Calculated properties

## rock-salt niobium monocarbide, (001) surface, 6.7 Å thin film
r²SCAN results
mean distance to the nearest neighbour: 2.166 Å
distance between the film's outermost nuclei: 4.614 Å
shortest distance between two atoms: 2.085 Å

## AuSn₄, (001) film, thickness ≈ 10 Å, Ga substituted for the outermost Sn
rev-vdW-DF2 results
calculated band gap: 0.00 eV

## TiSiN₂O in Cc, neutral V_O, 40-atom supercell, referenced to the pure elements
GGA-PBE results
remark: doubtful: it includes the strain energy of another functional's geometry
formation energy: 5.29 eV

## Mo₄SSe₇ in Cm, neutral V_Mo (site 3 of 4), 24-atom simulation cell
PBE+D3(BJ) results
mean outward shift of the defect site's first shell of neighbours: -0.017 Å
largest shift of a host atom: 0.510 Å

## NbSnPtSe₄S₂, sheet
GGA-PBEsol results
mean distance to the nearest neighbour: 2.499 Å
height between the outermost atoms: 3.354 Å
lattice constant a: 3.582 Å
lattice constant b: 18.29 Å
mean distance from S to its 3 nearest neighbours: 2.479 Å
mean distance from Se to its 3 nearest neighbours: 2.615 Å

## hexagonal nickel(II) sulfide, (112̄0) surface, 8.5 Å thin film
r²SCAN results
density of states within about 0.4 eV of the Fermi level: 0.730 states/eV per atom

## Pb₂SeTe in P1̄, neutral V_Pb (next to 2 Se and 4 Te), 24-atom simulation cell
optB88-vdW results
calculated widest gap near the Fermi level: 0.564 eV
calculated gap between filled and empty levels: 0.000 eV
measured: undoped PbSe0.5Te0.5 (alloy, Fm-3m): band gap = 0.3 eV (300 K, optical gap)

## Hf3ZrN4 in Imm2
GGA-PBE results
density of states within about 0.2 eV of the Fermi level: 0.236 states/eV per atom

## TiSi (titanium monosilicide) in Cmmm, (100) surface, 7.2 Å thin film
GGA-PBE results
remark: doubtful: it includes the strain energy of another functional's geometry
surface energy: 1.45 J/m2

## A15 Ta₃Au in Pm3̄n, Zn_Au, 25% Zn-doped
GGA-PBEsol results
density of states within about 0.4 eV of the Fermi level: 0.847 states/eV per atom

## GaAs (gallium arsenide) in I4̄m2, neutral Asᵢ, biaxially strained by -3% in the (001) plane, supercell of 32 atoms, arsenic-rich
GGA-PBE results
remark: doubtful: it includes the strain energy of another functional's geometry
formation energy: 4.12 eV

## fcc nickel, (001) surface, 6.9 Å thin film
GGA-PBEsol results
surface energy: 2.64 J/m2
measured: Ni (Fm-3m): mean surface energy = 1.94 J/m² (at melting point, in vacuum, zero creep)